Calculated properties

formula & symmetry & functional & atomic volume [Å^3/atom] & experimental value \\
\hline
Na3Dy3HfS8 & R-3m & DFT-r2SCAN & 23.5 & - \\
Ba2Np2O7 & Imma & DFT-r2SCAN & 17.1 & - \\
VRh3 & P63/mmc & DFT-r2SCAN & 13.4 & VRh3 (Pm-3m): volume = 13.66 Å³/atom (diffraction) \\
Sr2Ag6Ga3 & R-3c & DFT-r2SCAN & 21.1 & - \\
NaTiSbO5 & C2/c & DFT-r2SCAN & 13.1 & - \\
MgRuPdSn & F-43m & DFT-r2SCAN & 15.9 & - \\
AuScTe2 & Amm2 & r²SCAN+rVV10 & 25.1 & - \\
CuZn2WO6 & P21/c & DFT-r2SCAN & 10.6 & - \\
NpBr4F & I4/m & r²SCAN+rVV10 & 31.5 & - \\
Ac4SbBr5 & C2/m & r²SCAN+rVV10 & 37.5 & - \\
TaFeSi & Cmcm & DFT-r2SCAN & 13.5 & - \\
NbV2W & P4/mmm & DFT-r2SCAN & 15.1 & - \\
ScMg3Ag2 & P63/mmc & DFT-r2SCAN & 20.1 & - \\
Sr3Zn2Sn4 & C2/m & DFT-r2SCAN & 29.6 & - \\
Ba3PbO4 & C2/m & DFT-r2SCAN & 20.8 & - \\
Tl2Sm2NpS6 & C2/m & r²SCAN+rVV10 & 28.7 & - \\
Ni4Rh4Cu & I4/mmm & DFT-r2SCAN & 12.3 & - \\
Y6NiS4 & Cmcm & DFT-r2SCAN & 22.5 & - \\
Ba4Bi2S & I4/mmm & r²SCAN+rVV10 & 44.2 & - \\
ZnSc3N2 & P63/mmc & DFT-r2SCAN & 14.3 & - \\
NaLu(SeO4)2 & C2/m & DFT-r2SCAN & 14.9 & - \\
YPt5 & P6/mmm & DFT-r2SCAN & 18.0 & - \\
NbVB & I4/mmm & DFT-r2SCAN & 12.1 & - \\
Sr2YS3 & Fddd & r²SCAN+rVV10 & 24.6 & - \\